First-principles data

1. YIr2O6 (yttrium iridium oxide) in P-31m, No. 162: DFT-r2SCAN V/N 12 Å³/atom
2. Ca3OSi in Pnma, No. 62, N_i center: a hydrogen-like model (on r2SCAN's band mass) (remark: a hydrogen-like estimate) acceptor level position above E_v 0.00 eV, distance of the deepest charge transition level from the closer band edge 0.00 eV
3. Hf5ZrC4 (hafnium zirconium carbide) in C2/m, No. 12: r2SCAN, harmonic lowest Γ-point optical phonon frequency (r2SCAN, negative if imaginary) 105 cm-1, ω_max(Γ) (r2SCAN, no LO-TO splitting) 633 cm-1, DFT (r2SCAN) frequency of the lowest-lying period-doubling lattice mode (imaginary taken as negative) 25 cm-1, frequency of the most unstable phonon mode from r2SCAN (negative, or 0 if all modes are stable) 0 cm-1, upper limit of the r2SCAN phonon spectrum 633 cm-1, mean vibrational frequency from the r²SCAN functional 308 cm-1
4. BiHgO3 (bismuth mercury oxide) in R3, No. 146: a fit to the RPA's screening (on r2SCAN's bands) screening parameter μ 1.35 Å⁻¹
5. K2AuI (potassium gold iodide) in I4_1/amd, No. 141: r2SCAN+rVV10 ΔE_f -0.9 eV per atom
6. CsLi2Cl3 (cesium lithium chloride) in Pbcn, No. 60: DFT-r2SCAN density ρ 2.69 g cm⁻³, energy above the convex hull of competing phases -4 meV atom⁻¹, cohesive energy 3.43 eV per atom
7. Ag3BiTe4 (silver bismuth telluride) in C2/m, No. 12, (001) surface plane: r2SCAN+rVV10 γ_surf 0.3 J/m^2
8. cubic Y2O3 in Ia-3: r2SCAN+rVV10 surface energy of the most stable (001) termination 2.114 J/m^2
9. CrLiO6Si2 in C2/c, No. 15, (100) surface plane: r2SCAN+U γ_surf 1.4 J/m^2
10. CaV3O5 (calcium vanadium oxide) in Cmcm, No. 63: DFT-r2SCAN density ρ 4.83 g cm⁻³, energy above the convex hull of competing phases 5 meV atom⁻¹, cohesive energy 6.10 eV per atom
11. Ca47TiSn16O16 in I4/mmm: DFT-r2SCAN density ρ 3.82 g cm⁻³, energy above the convex hull of competing phases 15 meV atom⁻¹, cohesive energy 4.29 eV per atom, density of states at the Fermi energy 0.00 per eV per atom
12. Ni2PtGa in P4/mmm: DFT-r2SCAN lowest energy change on exchanging the positions of two dissimilar atoms 0.34 eV
13. FeNaNdO6W in P2_1, No. 4: r2SCAN+U ΔE_f -2.6 eV per atom
14. S4Sc4Se in C2/m, No. 12: DFT-r2SCAN shear modulus 49 GPa, E-modulus 120 GPa
15. BrF2Nd in P2_1/m, No. 11: DFT-HSE06 (remark: 4f levels left out) calculated minimum direct band gap 5.64 eV
16. ZnBe2Te3 (zinc beryllium telluride) in Imm2, No. 44: DFT-r2SCAN density ρ 5.27 g cm⁻³, cohesive energy 3.14 eV per atom
17. intermetallic URu2Pt in P4/mmm, No. 123: DFT-r2SCAN V/N 16 Å³/atom
18. InGaTe3 in Cc: an optimally tuned hybrid (PBE-based, with a spin-orbit correction) min. direct gap minus E_g (optimally tuned hybrid DFT) 0.00 eV
19. magnesium telluride (MgTe) in F-43m, No. 216: DFT-r2SCAN bulk modulus B 37 GPa
20. CsPr2Ag3Te5 in Cmcm: r2SCAN+rVV10 V/N 32 Å³/atom [experimental value: volume = 32.10 Å³/atom (293 K, diffraction)]
21. Ti5Te8 in C2/m: DFT-r2SCAN V/N 26 Å³/atom
22. intermetallic SrCu2Al3 in Cmcm, No. 63: DFT-r2SCAN density ρ 4.47 g cm⁻³, energy above the convex hull of competing phases -7 meV atom⁻¹, cohesive energy 3.74 eV per atom, density of states at the Fermi energy 0.19 per eV per atom
23. Mg3TiNi2 in Fd-3m: DFT-r2SCAN shear modulus 53 GPa, E-modulus 133 GPa
24. Cd2SSe in P-4m2, No. 115, (112) surface plane: DFT-r2SCAN r2SCAN-calculated hydrogen adsorption energy ΔE_H 1.21 eV, r2SCAN-calculated chlorine adsorption energy ΔE_Cl 0.63 eV, E_ads(H) − E_ads(Cl) (r2SCAN) 0.58 eV
25. GeLaSe3 in P2_1/c, No. 14: DFT-r2SCAN magnetic moment per atom 0.0 μ_B/atom
26. defect chalcopyrite Al2HgTe4, Be_Al center: the study of a defect (r2SCAN+rVV10, along one configuration coordinate) defect Huang-Rhys factor S 17.9, room-temperature spectral width of the acceptor emission 0.354 eV
27. intermetallic Li2BaBi2 in I4/mmm, No. 139: r2SCAN+rVV10 magnetic moment per atom 0.0 μ_B/atom
28. titanium nitride fluoride (TiNF) in Pmmn, No. 59: vdW-DF-cx density ρ 3.78 g cm⁻³, energy above the convex hull of competing phases 84 meV atom⁻¹
29. Cs2Pt3Se4 (cesium platinum selenide) in Fmmm, No. 69: DFT-r2SCAN magnetic moment per atom 0.0 μ_B/atom
30. intermetallic MnPt6Zn5 in Cmmm, No. 65: DFT-r2SCAN V/N 14 Å³/atom
31. zinc silicate phase II: DFT-HSE06 calculated energy gap 4.8 eV [experimental value: Zn2SiO4 (willemite, R-3): band gap = 5.4 eV]
32. BiCdO3 (bismuth cadmium oxide) in R3, No. 146: DD-RSH-CAM with spin-orbit coupling calculated energy gap 2.3 eV